{"compound": "cubic GeNi", "space_group": "#216", "measured": "GeNi (Pnma): volume = 13.40 Å³/atom (diffraction)", "method": "BEEF-vdW", "average volume per atom [A^3/atom]": 19.5}
{"compound": "orthorhombic CuIr4Ni3", "space_group": "#25", "method": "BLYP", "remark": "doubtful: it includes the strain energy of another functional's geometry", "energy difference ΔE with respect to the Fmm2 ordered configuration [meV/atom]": 0.479}